ZrMo3N4 (space group C2/m) by PET-OMat-S (machine-learned potential) → average volume per atom 10.7 A^3/atom
AlB2-type HfB2 (space group P6/mmm), +1.5% [0001] uniaxial strain by PET-OMat-S (machine-learned potential) → average volume per atom 10.0 A^3/atom; vs experiment: unstrained HfB2 (P6/mmm): volume 9.90 Å³/atom (diffraction)
GeHf3O8 (space group P2/m) by MACE-MPA-0 (machine-learned potential) → average volume per atom 12.0 A^3/atom
CuAu-ordered Ga2AsP (space group P-4m2) by GGA-PBE → average volume per atom 22.2 A^3/atom
TiRuBi (space group P-62m), 2 GPa by PET-MAD-S 1.6 (machine-learned potential) → average volume per atom 18.5 A^3/atom
CuPtNiGa (space group F-43m) by GGA-PBE → average volume per atom 13.2 A^3/atom
SnGe2TiO8 (space group Cmm2) by GGA-PBEsol → average volume per atom 10.4 A^3/atom
B4N3P (space group Pmm2) by GFN1-xTB (tight binding) → average volume per atom 10.3 A^3/atom
Ca4Al2Mn2O11 (space group P4/mmm) by GGA-PBE (remark: not the ground state) → average volume per atom 11.1 A^3/atom
Hf6ZrC4N3 (space group R3m) by GGA-PBEsol → average volume per atom 11.9 A^3/atom
ordered Cd0.125Mg0.875 (space group P-6m2) by PET-OMat-S (machine-learned potential) → average volume per atom 22.3 A^3/atom
Co (space group Fm-3m) by r²SCAN+rVV10 → average volume per atom 10.7 A^3/atom; vs experiment: volume 11.13 Å³/atom (diffraction)
ordered In0.5Ga0.5N (space group P-4m2) by r²SCAN+D4 → average volume per atom 13.2 A^3/atom
ordered Si0.5Sn0.5 (space group R3m), under biaxial strain of -3% in the (0001) plane by GGA-PBE → average volume per atom 26.9 A^3/atom
MgMn5S3Se3 (space group P3m1), under biaxial strain of -1.5% in the (10-10) plane by GGA-PBE → average volume per atom 24.0 A^3/atom
W2Hf3C5 (space group I-4m2) by GGA-PBEsol → average volume per atom 14.3 A^3/atom
CuAu-ordered AgInSe2, under biaxial strain of +1.5% in the (110) plane by LDA → average volume per atom 26.6 A^3/atom; vs experiment: unstrained AgInSe2 (I-42d): volume 27.00 Å³/atom (diffraction)
VCr7Co4As12 (space group Pm) by GGA-PBE → average volume per atom 14.8 A^3/atom
PdNi3Ge2Si2 (space group Pm), under biaxial strain of +1.6% in the (100) plane by GGA-PBEsol → average volume per atom 13.4 A^3/atom
Si4C3Ge (space group Amm2), +1.6% [010] uniaxial strain by GGA-PBEsol → average volume per atom 12.6 A^3/atom
GaP (space group R-3m), under biaxial strain of -2.4% in the (10-10) plane by LDA → average volume per atom 19.4 A^3/atom; vs experiment: unstrained GaP (F-43m): volume 20.24 Å³/atom (diffraction)
HfZrTiSe6 (space group P3m1) by MACE-MPA-0 (machine-learned potential) → average volume per atom 21.4 A^3/atom
SiC (space group P3m1) by LDA → average volume per atom 10.6 A^3/atom; vs experiment: SiC (R3m): volume 10.35 Å³/atom (diffraction)
GaAs (space group P6_3/mmc) by GGA-PBE → average volume per atom 19.8 A^3/atom; vs experiment: GaAs (F-43m): volume 22.59 Å³/atom (diffraction)